Computed values

FrPbF3 [R3c], Sn substituting for Pb, 1 in 6 by PET-MAD-S 1.6+D3(BJ) (machine-learned potential) (remark: doubtful) -> substitutional energy 0.48 eV
hcp Ru [P6_3/mmc, No. 194], tantalum substitutional (TaRu), 1 in 36 by r2SCAN -> electronic DOS in a window of about ±0.4 eV centered on the Fermi energy 0.791 states/eV per atom
intermetallic CaRhSn2 [P2_1/m, No. 11] by HSE06 -> computed band-gap energy 0.00 eV
(110) intermetallic Ti4NiZn surface [P4/mmm, No. 123], 4.2 Å film by SG4 -> computed band-gap energy 0.00 eV
Sr2LaAg6 [P6/mmm], (10-10) surface, 14.2 Å film by HISS -> electronic DOS in a window of about ±0.2 eV centered on the Fermi energy 0.431 states/eV per atom
calcium rhodium phosphide CaRhP [I4_1md, No. 109] by PBEsol -> E_f -1.03 eV per atom
copper gallium iron sulfide Cu4GaFe3S8 [C2, No. 5] by PBEsol (remark: not the ground state; doubtful: it relaxed to a cell whose proportions differ from the given one's by over 8%) -> mean atomic volume 17.6 Å³ per atom
In2SeS, free-standing 2D crystal by rSCAN -> conduction-band effective mass 0.22 m0
intermetallic Ta4W3Ir [Pmmm, No. 47] by PET-MAD-S 1.6 (machine-learned potential) -> E_f -0.23 eV per atom
Ta4SnC2P [P-6m2], (11-20) surface, 6.5 Å film by r2SCAN -> average distance from each atom to its closest neighbor 2.273 Å, film thickness (nucleus to nucleus) 5.419 Å, min. internuclear distance 2.085 Å
Mo3VS3Se5 [P3m1], Te substituting for Se (site 4 of 5), 1 in 15 by r2SCAN+D3(BJ) -> electronic DOS in a window of about ±0.4 eV centered on the Fermi energy 0.207 states/eV per atom, spin polarization around the Fermi energy -11.49 %, total magnetization of the cell 3.063 μB, maximum site-projected spin moment 1.056 μB
Al2Se3 [I41md], neutral Al vacancy, 30-atom cell by PBEsol (remark: doubtful) -> total magnetization of the cell 0.325 μB, maximum site-projected spin moment 0.053 μB
Sc3Zn4SnSi [P-6] by r2SCAN -> aggregate shear-wave velocity V_S 3.350 km s⁻¹, Debye characteristic temperature from elastic data 423.8 K
ReSTe [F-43m, No. 216] by r2SCAN -> length of lattice vector a 10.13 Å; vs measured: a = 10.057 Å (diffraction)
intermetallic Rh2In9 [P2_1/c, No. 14], platinum-for-rhodium substitution (PtRh), 1 in 8 by r2SCAN -> electronic DOS in a window of about ±0.4 eV centered on the Fermi energy 0.316 states/eV per atom
(110) intermetallic Mo2RhNi surface [Pmmm, No. 47], 4.4 Å film by r2SCAN -> surface energy per unit area 2.43 J m⁻²
(001) SrSeO3 surface [P2_1/m, No. 11], 12.5 Å film by HSE06 -> VBM depth below vacuum 6.45 eV
niobium palladium silicide Nb2PdSi2 [P4/mbm, No. 127] by PBEsol -> min. optical phonon freq. at Γ (imag. as negative) 122.3 cm^-1
(001) intermetallic Zr2Zn3 surface [Cmcm, No. 63], 8.4 Å film by r2SCAN -> average distance from each atom to its closest neighbor 2.644 Å, film thickness (nucleus to nucleus) 6.563 Å, min. internuclear distance 2.403 Å
cesium potassium rhodium chloride Cs2KRhCl6 [Fm-3m, No. 225], (110) face, 14.9 Å film by PBEsol -> surface energy per unit area 0.20 J m⁻²
monoclinic wolframite-type CuWO4 [P2/c], (010) surface, 16.6 Å film by HSE06 (remark: not the ground state) -> VBM depth below vacuum 9.17 eV
(101) intermetallic Fe4Co3 surface [I4/mmm, No. 139], 8.3 Å film by optPBE-vdW -> net magnetic moment μ 2.32 μB/atom
magnesium cadmium tin oxide Mg3CdSn2O8 [C2/m, No. 12], neutral tin vacancy (VSn), 28-atom cell by DSH (remark: doubtful) -> computed widest gap in the density of states around E_F 2.201 eV
intermetallic Ti2WNi [Fm-3m, No. 225] by r2SCAN+rVV10 -> electronic DOS in a window of about ±0.4 eV centered on the Fermi energy 0.603 states/eV per atom